Within SevenNet-0 (machine-learned potential), GeSi₂O₆ (C222) ((001) plane strained biaxially by -0.75%) is found to have an E_strained − E_unstrained of 0.617 meV per atom and an average in-plane stress (tensile positive) of -0.883 GPa.

Within PBEsol, TiSn2SiO8 (P3m1) (at 2 GPa) is found to have a harmonic average of the effective mass of holes over crystal directions of 3.080 m_0.

Within WC, Pd₄SiGe₃ (I4mm) (-2.4% uniaxial strain parallel to [100]) is found to have a N(E) within ~0.2 eV of E_F of 0.275 states/eV per atom, an E_strained − E_unstrained of 6.092 meV per atom and a uniaxial stress σ (positive in tension) of -5.539 GPa.

Within PBEsol, BaSrTi2O6 (Pm) is found to have a V/N of 12.3 A^3/atom.

Within PBE, La₄AgHgCu₂Sb₈ (I4̄2m) (-3% uniaxial strain parallel to [001]) is found to have a uniaxial stress σ (positive in tension) of -1.748 GPa.

Within rev-vdW-DF2, GaP (Fmm2) (remark: without LO-TO splitting) is found to have a top zone-centre optical mode of 427 cm⁻¹. When GaP (zincblende, F-43m) is measured, the highest zone-centre phonon is 365 cm⁻¹ (quoted experimental phonon frequency).

W₄SSe₆Te (Cm) was studied in PET-OMat-S+D3(BJ) (machine-learned potential) (remark: without LO-TO splitting), where its top zone-centre optical mode equals 390 cm⁻¹.

Within LDA, WMo₂VS₈ (Imm2) is found to have an enthalpy of formation of -1.17 eV atom⁻¹.

Within GW (G0W0 from PBE), cubic ZrO₂ (Fm3̄m) is found to have a computed smallest direct gap of 5.057 eV. Experiment gives ZrO2 (monoclinic, P21/c) a smallest direct gap of 5.3 eV (electron energy loss spectroscopy).

K₃ClBr₂ (P6̄m2) was studied in PET-OMat-S (machine-learned potential) (remark: without LO-TO splitting), where its top zone-centre optical mode equals 165 cm⁻¹.

Within vdW-DF-cx, SnMoS3Se (P3m1) (at 6 GPa) is found to have a V/N of 18.4 A^3/atom.

BaPbSn₂O₆ (Pmm2) ((100) plane strained biaxially by +2%) was studied in PBE, where its V/N equals 14.9 A^3/atom.

Hf₂TiS₆ (C2/m) ((001) plane strained biaxially by -2%) was studied in r²SCAN+D3(BJ), where its V/N equals 20.5 A^3/atom.

Within PBE+D3(BJ), Sn₃S₅Se (P3m1) is found to have an electron band mass of 0.37 m_0.

Within rSCAN, Ge₂SbAsTe₅ (P3m1) (remark: doubtful: it includes the strain energy of another functional's geometry) is found to have an enthalpy of formation of -0.02 eV atom⁻¹.

NbWCO (P3m1) was studied in PBE (remark: without LO-TO splitting), where its top zone-centre optical mode equals 751 cm⁻¹.